Computed values

Sc₂O₃(0001) surface (space group P3̄m1), 16.7 Å thick film; PBEsol; valence band maximum below the vacuum level: 6.93 eV
ordered W₀.₅Mo₀.₅(010) surface (space group Cmmm), 6.7 Å thick film; PBEsol; average distance from each atom to its closest neighbor: 2.662 Å; distance between the top and bottom atomic planes of the slab: 4.315 Å; minimum interatomic distance: 2.645 Å
NaMnP(100) surface (space group P4/nmm), 5.6 Å thick film; PBEsol; net magnetic moment μ: 0.77 μB/atom
ordered Al₀.₅In₀.₅N (space group P4̄m2); PET-OMat-S (machine-learned potential); Γ-point frequency of the computational cell's topmost phonon branch: 635.6 cm-1; enthalpy of mixing ΔH_mix from the F4̄3m end members AlN and InN: 62.24 meV/atom
In₉Al₂GaTe₃Se₉ (space group P31m); PET-MAD-S 1.6+D3(BJ) (machine-learned potential); formation enthalpy: -0.60 eV atom⁻¹
HfSn₂Te₅Se, 2D slab; PBE; average distance from each atom to its closest neighbor: 2.860 Å; thickness between the outermost atoms: 3.830 Å; lattice constant a: 3.927 Å; b: 21.90 Å; mean nearest-neighbour (NN) distance of tellurium for a coordination number of 3: 2.970 Å
beta-LiAsSe₂(010) surface, 13.5 Å thick film; r2SCAN+D3(BJ); calculated bandgap energy: 0.76 eV [expt.: bulk LiAsSe2 (Cc): band gap = 1.11 eV (powder)]
In₂AlP₂As (space group P3m1); PBEsol; lattice constant a: 4.100 Å; cell length c: 10.08 Å; crystal density: 4.452 g cm⁻³; average distance from each atom to its closest neighbor: 2.489 Å; minimum interatomic distance: 2.447 Å
SnPtSSe₃ (space group Pm); LDA (remark: doubtful: it includes the strain energy of another functional's geometry); formation enthalpy: -0.41 eV atom⁻¹
ZrTa₂C₃(100) surface (space group P2₁/m), 5.5 Å thick film; r2SCAN+D3(BJ)-ATM; calculated bandgap energy: 0.00 eV
NbSiC₂(112̄0) surface (space group R3m), 8.0 Å thick film; PBE; surface energy per unit area: 1.69 J/m^2
Y₃ScCu₄ (space group Im3̄m); PBEsol (remark: doubtful: the cell and its end members may not have kept one structure); enthalpy of mixing ΔH_mix from the Pm3̄m end members YCu and ScCu: 21.64 meV/atom
LaTiTaO6 (space group P312), (11-20) surface, 10.5 Å film; PBE; valence band maximum below the vacuum level: 6.72 eV
Ru(0001) surface, 17.2 Å thick film; PBEsol+SOC; work function: 5.11 eV [expt.: work function = 5.52 eV (single crystal, (0001) face, photoemission)]
In₂GaAlSeS₅ (space group P1); HSE06; calculated bandgap energy: 1.38 eV
hafnon (HfSiO₄), substitutional arsenic on the oxygen site (As_{O}), substituted fraction x = 1/24; PBE; substitution energy: 9.30 eV